Calculated properties

When Fe2Co3Ni3 [Fmmm] (-1.5% uniaxial strain along [010]) is calculated with PBEsol, the net spin moment is 1.48 μ_B/atom.
We ran r2SCAN on YMn₄Pd₃O₁₂ [Im-3] and found that its net spin moment is 0.65 μ_B/atom.
We ran r2SCAN on HfZrVNb₂N₅ [Imm2] and found that its net spin moment is 0.00 μ_B/atom.
When La₂Cr₂Fe₁₅ [R-3m] is calculated with PBE, the net spin moment is 1.44 μ_B/atom.
We ran r2SCAN on BaCr₃O₆ [C2/m] and found that its net spin moment is 0.80 μ_B/atom.
We ran PBE on Ba2MnReSb4 [I-4m2] and found that its net spin moment is 0.33 μ_B/atom.
We ran WC on cubic Mn3Ga [Fm-3m] (spins alternating (110) planes) and found that its net spin moment is 0.00 μ_B/atom. As measured, Mn3Ga (cubic D0_3, Fm-3m) has a saturation moment per atom of 0.133 μB (film, 300 K, on V-buffered MgO, possible atomic disorder).
When bismuth iron oxide (BiFeO₃) [R3c] is calculated with HSE06 (remark: not the ground state), the net spin moment is 1.00 μ_B/atom. In the lab, BiFeO3 (perovskite) shows a saturation moment per atom of 0.01 μB (in a saturating field, 5 K, weak ferromagnetism of canted antiferromagnet, epitaxial film, SQUID magnetometry).
When FeCoNi [P3m1] is calculated with PBEsol (remark: doubtful), the net spin moment is 1.53 μ_B/atom. In the lab, Fe0.333Co0.333Ni0.333 (alloy, Fm-3m) shows a saturation moment per atom of 1.702 μB (5 K, SQUID magnetometry).
When CoAg [Pm-3m] is calculated with r2SCAN, the net spin moment is 0.97 μ_B/atom.
We ran PBEsol on CoPt₂Cu₂ [R3m] and found that its net spin moment is 0.39 μ_B/atom.
When L10 MnPd [P4/mmm] is calculated with LDA (remark: not the ground state), the net spin moment is 2.17 μ_B/atom.
When diiron nickel tetraoxide (NiFe₂O₄) [Fd-3m] (under an applied pressure of 5 GPa) is calculated with revTPSS, the net spin moment is 0.57 μ_B/atom. Experiment gives NiFe2O4 (spinel, Fd-3m) at ambient pressure a saturation moment per atom of 0.329 μB (low temperature).
When ScVW [Imma] is calculated with PBE (remark: doubtful), the net spin moment is 0.29 μ_B/atom.
We ran PBE on Mn4SiP8 [I41/a] and found that its net spin moment is 0.34 μ_B/atom.
When CoFe [Cmmm] is calculated with PBEsol, the net spin moment is 2.16 μ_B/atom. Measurements on CoFe (phase not stated) find a saturation moment per atom of 2.4 μB (293 K).
When TaFePb₂Si₂ [C2/m] is calculated with WC, the net spin moment is 0.36 μ_B/atom.
When Rb2MnSe2 [Ibam] is calculated with PBEsol, the net spin moment is 1.00 μ_B/atom.
When Sb₂V₂O₇ [Imma] is calculated with r2SCAN, the net spin moment is 0.00 μ_B/atom.
We ran RPBE on Sr₂TiRuO₆ [P4/mmm] ((001)-plane biaxial strain: -2.25%) (remark: doubtful) and found that its net spin moment is 0.01 μ_B/atom.
We ran PBEsol on Pr₂CN₂O₂ [P-3m1] (uniaxial strain ε = +0.75% along [11-20]) and found that its net spin moment is 0.57 μ_B/atom.
When 3C-barium ruthenium trioxide (under an applied pressure of 4 GPa) is calculated with PBE (remark: doubtful), the net spin moment is 0.25 μ_B/atom. Measurements on BaRuO3 (3C cubic perovskite, Pm-3m) at ambient pressure find a saturation moment per atom of 0.16 μB.
When PdNi [R-3m] is calculated with r2SCAN, the net spin moment is 0.57 μ_B/atom.
When PtFe [P4/mmm] (on the lattice of NiFe) is calculated with BLYP, the net spin moment is 1.25 μ_B/atom. In the lab, unstrained Fe0.5Pt0.5 (alloy, Fm-3m) shows a saturation moment per atom of 1.48 μB (4.2 K, magnetization).
We ran PBEsol on CuCrSnS₄ [Imma] and found that its net spin moment is 0.00 μ_B/atom.
When MnCuTe₂ [P-3m1] is calculated with RPBE, the net spin moment is 1.02 μ_B/atom.
We ran LDA on Co₄GePb [P-6m2] and found that its net spin moment is 0.45 μ_B/atom.
We ran PBE on iron monosulfide (FeS) [R-3m] and found that its net spin moment is 0.00 μ_B/atom.
We ran PBEsol on Cs₂MnCuI₆ [P-3m1] and found that its net spin moment is 0.40 μ_B/atom.
We ran HSE06 on LaDyAl2O6 [R32] and found that its net spin moment is 0.50 μ_B/atom.
When ordered CrCl₁.₅I₁.₅ [Amm2] is calculated with rev-vdW-DF2, the net spin moment is 0.75 μ_B/atom.
We ran PBEsol on Sc2BiFeO6 [R3] and found that its net spin moment is 0.50 μ_B/atom.